At the ωB97X-D3(BJ) level, the product complex of the gas-phase silylation RhCp(CO)2 + SiH4 → Rh(SiH3)(CO)2 + CpH (spin-zero state) shows a Rh-C distance (bond that the reaction breaks) of 2.13 Å, a Rh-C Mayer bond order (bond that the reaction breaks) of 2.19, a H-Si distance (bond that the reaction breaks) of 2.72 Å, a H-Si Mayer bond order (bond that the reaction breaks) of 0.00, a Rh-Si distance (bond that the reaction forms) of 2.38 Å and a Rh-Si Mayer bond order (bond that the reaction forms) of 0.81.
At the B2GP-PLYP-D3(BJ)//ωB97X-D3(BJ) level, the gas-phase dissociative electron attachment e⁻ + HfCl2(NEtMe) → HfCl2⁻ + NEtMe (remark: not checked against measurements) shows a thermochemical threshold energy at 0 K of 2.84 eV.
According to PBEsol ΔSCF on r2SCAN+rVV10 geometries, a C atom (in a molecule with no bond to the surface; bonded to 2 C and F; one of 2 alike) of intact adsorbed hexafluorobutadiene on amorphous SiO2 with 4.1 OH per nm² (coverage 0.69 per nm²) (remark: its lab check passed, but had no case like this; one small patch, and a learned potential made the glass; the surface is metastable, as it has a lower form) has a core-level C 1s binding energy (from the vacuum level of the adsorbate-free surface, calibrated to one measured line) of 293.29 eV.
According to LDA on r2SCAN+rVV10 geometries, a free-standing (100)-cut membrane of rutile-structured TiO2 (P42/mnm) comprising 8 cationic layers (uncovered surfaces) (remark: not checked against measurements; these methods wrongly put other TiO2 phases below rutile) has an energy relative to the bulk rutile (P42/mnm) phase of 227.2 meV per cation.
According to r2SCAN ΔSCF on HSE06 geometries, an O atom (bonded to 2 Al at 1.77 to 1.93 Å and 1 Zr at 2.15 Å; 2.4 Å from the defect's centre; 1.0 Å into the amorphous Al2O3 from the interface) at interstitial H (charge -1; 2.3 Å into the amorphous Al2O3 from the interface) in a stack of orthorhombic Hf0.5Zr0.5O2(100) on amorphous Al2O3 (remark: atoms' shifts narrowly missed their lab check; one small model of the interface; the alloy is an ordered stand-in; includes a wider rearrangement of the stack; atoms move off their sites) has a core-level O 1s binding-energy shift (relative to the same atom without the defect) of -0.16 eV.
According to ωB97X-D3(BJ), gaseous SiCl2(py)⁺ (doublet, cation of: dichloro(pyridine)silicon) has a zero-point energy of 2.633 eV.
At the HSE06 on r2SCAN geometries level, a Zn atom (bonded to 4 O; 3.69 Å from the defect) at an O vacancy holding two H (charge +2; as one H on metal and a hydroxyl; the missing O was bonded to 3 In; nearest metals In at 2.1 Å, In at 2.2 Å, In at 2.9 Å, Zn at 3.5 Å and In at 3.6 Å) in amorphous In-Zn oxide (In:Zn = 1:5) (remark: such values missed their lab check; a learned potential made the glass) shows a quadrupole coupling C_Q of ⁶⁷Zn of -18.8 MHz.
According to scalar-relativistic r2SCAN, the isolated neutral Rh–Pd diatomic system (lowest state found, head-on (180° c.m. scattering), c.m. energies) (remark: not checked against measurements) has a distance of closest approach (at 1000 eV) of 0.695 Å and a distance of closest approach (at 3000 eV) of 0.4979 Å.
According to r2SCAN, Ti on In's site with added H near the interface of amorphous Al2O3 on bixbyite In2O3(001) (3.7 Å into the bixbyite In2O3 from interface 1) (remark: one site in one model; not checked against measurements) has a binding energy (positive if bound) relative to interstitial H 7.3 Å into the bixbyite In2O3 (Fermi level at the VBM of bixbyite In2O3) of -0.43 eV, a binding energy (positive if bound) relative to interstitial H 7.3 Å into the bixbyite In2O3 (Fermi level at mid-gap of bixbyite In2O3) of -0.43 eV and a binding energy (positive if bound) relative to interstitial H 7.3 Å into the bixbyite In2O3 (Fermi level at the CBM of bixbyite In2O3) of -0.43 eV.
According to PBEsol, CrB-type vanadium monoboride (unit cell chosen so that c < a < b) has a lattice constant a of 3.015 Å, a lattice constant b of 7.970 Å and a lattice constant c of 2.947 Å. Experiment gives it a = 3.062, b = 8.05, c = 2.973 Å (295 K, diffraction, on the paper's own axes).
At the detailed balance with unit sticking on rev-vdW-DF2 level, SiHF3* on Rh(111) (remark: this method missed its lab check on binding energies; some starts fell apart, so it may be short-lived) shows a log10 of the desorption rate constant in s⁻¹ (200 °C) of 13.3, a log10 of the desorption rate constant in s⁻¹ (300 °C) of 13.5 and a log10 of the desorption rate constant in s⁻¹ (400 °C) of 13.6.
At the r2SCAN+rVV10 level, the RuO4 + clean bixbyite In2O3(111) system (molecular adsorption, coverage 0.56 nm⁻²) (remark: the gap nearly closes, so it's sensitive to the cell and method) shows a deformation energy of the surface of 0.10 eV, a deformation energy of the adsorbate of 0.39 eV, an interaction energy of the deformed adsorbate and surface of -1.68 eV, a nonlocal dispersion term of the adsorption energy of -0.35 eV, a zero-point energy change on adsorption of 0.02 eV and a highest harmonic wavenumber of the adsorbate of 962 cm-1.
According to r2SCAN, Mg on Ga's site at the extrinsic stacking fault on (0001) in GaN (space group P63mc) (charge -1) (remark: not checked against measurements) has a segregation energy (on the site nearest the fault plane, negative if bound, from the side of the polar fault on which the guest's energy is lower) of 0.244 eV and a segregation energy (on the lowest site near the fault, negative if bound, from the side of the polar fault on which the guest's energy is lower) of 0.059 eV.
At the r2SCAN on r2SCAN+rVV10 geometries level, a Mo atom (in ClMoO2; bonded to 2 O and Cl, and to 3 O of the surface) of the adsorbed product of the step O-H* + MoO2Cl2 → O-MoO2Cl* + HCl on 4H-SiC(0001), with one OH on each top Si atom (coverage 1.02 per nm²) (remark: an idealized termination; the product may have lower forms; less sure, as electrons probably drifted into a level that the hole pulls down) shows a Bader charge of Mo (with the core hole, counting its charge) of 2.34 e and an adsorbate's gain of Bader electrons with the core hole (which overstates the charge transfer) of 0.46.
According to transition-state theory on PBE0-D3(BJ), the gas-phase reaction GeH3(NiPr2) → GeH3(NHiPr) + propene (remark: not checked against measurements) has a log10 of the high-pressure rate constant in s⁻¹ (200 °C) of -15.7, a log10 of the high-pressure rate constant in s⁻¹ (300 °C) of -10.7 and a log10 of the high-pressure rate constant in s⁻¹ (400 °C) of -7.1.
According to HSE06 on r2SCAN geometries, an In atom (bonded to 5 O; 2.86 Å from the defect) at interstitial H (charge -1; as a hydroxyl; nearest metals In at 2.7 Å, In at 2.7 Å, In at 2.9 Å, In at 3.1 Å and Zn at 3.1 Å) in amorphous indium-zinc oxide (1:1 In:Zn) (remark: such values missed their lab check, which had only other elements; a learned potential made the glass; it may ionize in a larger cell; metals trap two of the electrons, and in HSE06 such forms are almost never as stable as charge +1; includes a lasting rearrangement of the glass; the sign means little, as η is near 1) has a quadrupole coupling C_Q of ¹¹⁵In of 137 MHz.
At the PBEsol + Boltzmann transport with a constant relaxation time level, CaZnPb (space group No. 194) (r2SCAN-optimized geometry) (remark: the same calculation in r2SCAN missed its lab check on Hall coefficients for a constant mean free path; the mean Hall coefficient's sign depends on the scattering that is assumed; so anisotropic that a polycrystal's value can lie far from the mean) shows an ordinary weak-field Hall coefficient at 295 K (negative if electron-like) (field along a) of -1.47 ×10⁻¹⁰ m³/C, an ordinary weak-field Hall coefficient at 295 K (negative if electron-like) (field along c) of 7.95 ×10⁻¹⁰ m³/C and an ordinary weak-field Hall coefficient at 295 K (negative if electron-like) (averaged over directions) of 1.67 ×10⁻¹⁰ m³/C.
At the DD-PBE0 on HSE06 geometries level, interstitial C paired with substitutional Ge in diamond cubic elemental silicon (charge +1, spin 1/2, about Cs symmetry, nucleus: C with 3 Si at 1.77 to 1.85 Å, part of the defect and with the most spin) (remark: sensitive to the k-mesh; rough, as it's sensitive to the k-mesh) shows an isotropic ¹³C hyperfine coupling a of 41.4 MHz and an axial ¹³C hyperfine coupling b (A∥ = a + 2b) of 41.8 MHz.
According to HISS, a dangling bond on an N atom bonded to two Si, near Si3N4/polar-Al0.25Ga0.75N interfaces (2.4 Å into the amorphous Si3N4 from interface 2, the N face, (000-1), of Al0.25Ga0.75N against Si3N4, total charge 0, reaction: N• + H2 → N-H + H) (remark: one path at one site in one model; the released atom ends up bonded, not free; not checked against measurements) has an energy of the initial state relative to the neutral dangling bond alone and H2 in the gas of 0.31 eV, an energy of the transition state relative to the neutral dangling bond alone and H2 in the gas of 1.35 eV and a reaction energy from separated reactants to separated products of 0.23 eV.
At the rev-vdW-DF2 level, the step TiF4* + H* → TiF3* + HF* on the Al-terminated γ-TiAl(110) surface (remark: this method missed its lab check) shows an activation barrier from the separately adsorbed reactants of 2.65 eV.
At the a mean-field microkinetic model on optB88-vdW//rev-vdW-DF2 (worse than guessing on published processes) level, thermal ALD of iridium on Ir(111) with IrCl3 as the precursor, followed by NH3 and then H2 (doses: 10 Pa for 2 s then 100 Pa for 10 s then 100 Pa for 10 s, with 5 s purges) (remark: this model missed its lab check; self-limited growth) shows a net Ir growth per cycle (100 °C) of 0.83 atoms/nm² and a net Ir growth per cycle (200 °C) of 3.7 atoms/nm².
According to PBE0-D3(BJ) on r2SCAN+rVV10 geometries, one triplet O2 molecule in a-SiCN:H with 21 at.% H (modeled as Si46N32C26H28) (site: bottleneck of one cell, ring atoms: 9 Si, 4 C, 5 N, center to nearest atom of undisturbed glass: 1.37 Å, closest contact: O–H 1.74 Å) (remark: not checked against measurements; the glass is a bond-switching model; the search can miss sites where the gas takes an electron or reacts; for the intact gas, which may also react with the glass; another electronic state may be lower) has a barrier to permeation (highest point of the easiest path through the glass, relative to the free gas) of 1.90 eV and a barrier to diffusion (highest point of the easiest path through the glass, relative to the lowest site) of 1.77 eV.
At the rev-vdW-DF2 level, the Langmuir–Hinshelwood step Ti(CH3CH(CH2)CH3)Br3(ad) + H(ad) → TiBr3(ad) + CH3CH(CH3)CH3(ad) on Al3Ti(110) with Al termination shows a Ti-C distance in the transition state (breaking bond) of 2.29 Å, a C-H distance in the transition state (forming bond) of 1.60 Å, a magnitude of the transition state's imaginary frequency (rigid slab) of 714 cm-1, a net Bader charge on the adsorbate in the transition state of -1.54 e and a zero-point correction to the forward barrier of -0.02 eV.
According to rev-vdW-DF2, an adlayer of NH2 on Ni-terminated δ-Ni2Si(100) (axes b < a < c) (1.05 nm² cell) (remark: the surface itself rearranges; at best metastable in rev-vdW-DF2; a forced packing, past saturation) has a work function (15.3 per nm²) of 3.36 eV and a mean Bader charge per adsorbate (15.3 per nm²) of -0.59 e.
According to RPBE ΔSCF on r2SCAN+rVV10 geometries, a C atom (in C2H6N; bonded to 3 H and N; C-N 1.47 Å) of the adsorbed product of the step SiMe3(NMe2) → SiMe3* + NMe2* on Ru(0001), with a quarter layer of O in hcp hollows (2×2) (coverage 0.99 per nm²) (remark: its lab check passed, but had no case like this; the product may have lower forms) has a core-level C 1s binding energy (from the Fermi level, calibrated to one measured line) of 285.17 eV.
According to r2SCAN, Li8Pb3 (space group No. 166) (r2SCAN-optimized geometry) has a mean Fermi velocity of 8.08 ×10⁵ m/s.
At the rev-vdW-DF2 level, Ti on Te's site in free-standing monolayer 2H-MoTe2 (remark: such values missed their lab check) shows a transition level above valence band (+1/0) of -0.09 eV, a transition level below conduction band (+1/0) of 1.20 eV and a transition level relative to the vacuum level (+1/0) of -5.17 eV.
According to transition-state theory on RPBE with r2SCAN+rVV10's prefactor, a single Co adatom on 1 ML pseudomorphic W/Mo(110) (remark: not checked against measurements; functionals disagree on its spin; the added element's arrangement is assumed) has a rate per path of hopping in the easiest direction (25 °C) of 1300 s⁻¹, a rate per path of hopping in the easiest direction (100 °C) of 96000 s⁻¹, a rate per path of hopping in the easiest direction (250 °C) of 1.3e+07 s⁻¹ and a rate per path of hopping in the easiest direction (400 °C) of 2.1e+08 s⁻¹.
According to LAK on r2SCAN geometries, a Zn atom (neighbours O at 1.93, 1.94, 1.97 and 2.07 Å; nearest metal Zn at 2.87 Å; 2.25 Å from the defect) at interstitial H (charge +1; as a hydroxyl; nearest metals Zn at 2.2 Å, Zn at 2.5 Å, Zn at 2.5 Å, In at 2.7 Å and Zn at 3.1 Å) in amorphous mixed oxide of indium, gallium and zinc in the atomic proportions 1:1:2 (remark: such values missed their lab check; a learned potential made the glass) has a quadrupole coupling C_Q of ⁶⁷Zn of 15.0 MHz and a field-gradient asymmetry η of 0.65.
At the r2SCAN+rVV10 level, the clean Al(110) surface after uptake of 8.9 Cl atoms/nm² (in-plane supercell area: 0.90 nm2) (remark: a rebuilt layer, which a real surface needn't reach) shows a number of broken back bonds in the cell of 13.
At the LDA on r2SCAN+rVV10 geometries level, a vacuum-separated HfO2 (112) slab containing 8 cation planes and constructed from the tetragonal structure (space group P42/nmc) (Miller indices referred to a 3.6 × 3.6 × 5.2 Å cell, 3 HF adsorbed per 36 Å² surface cell on each side) (remark: not checked against measurements) shows an energy of the crystal that it was cut from relative to the bulk monoclinic (P21/c) phase of 114.6 meV per cation.
According to LAK on r2SCAN geometries, an In atom (neighbours O at 2.08, 2.10, 2.13, 2.18 and 2.23 Å; nearest metal In at 3.12 Å; 4.67 Å from the defect) at an O vacancy (charge +1; the missing O was bonded to 3 In; nearest metals In at 1.5 Å, In at 1.9 Å, In at 3.4 Å, Zn at 3.5 Å and In at 3.5 Å) in amorphous indium-zinc oxide (2:1 In:Zn) (remark: a learned potential made the glass; it may ionize in a larger cell; this form is never the stable one in HSE06) has a net s spin on the atom (in its PAW sphere) of 0.004 electrons, a net p spin on the atom (in its PAW sphere) of 0.002 electrons and a net d spin on the atom (in its PAW sphere) of 0.001 electrons.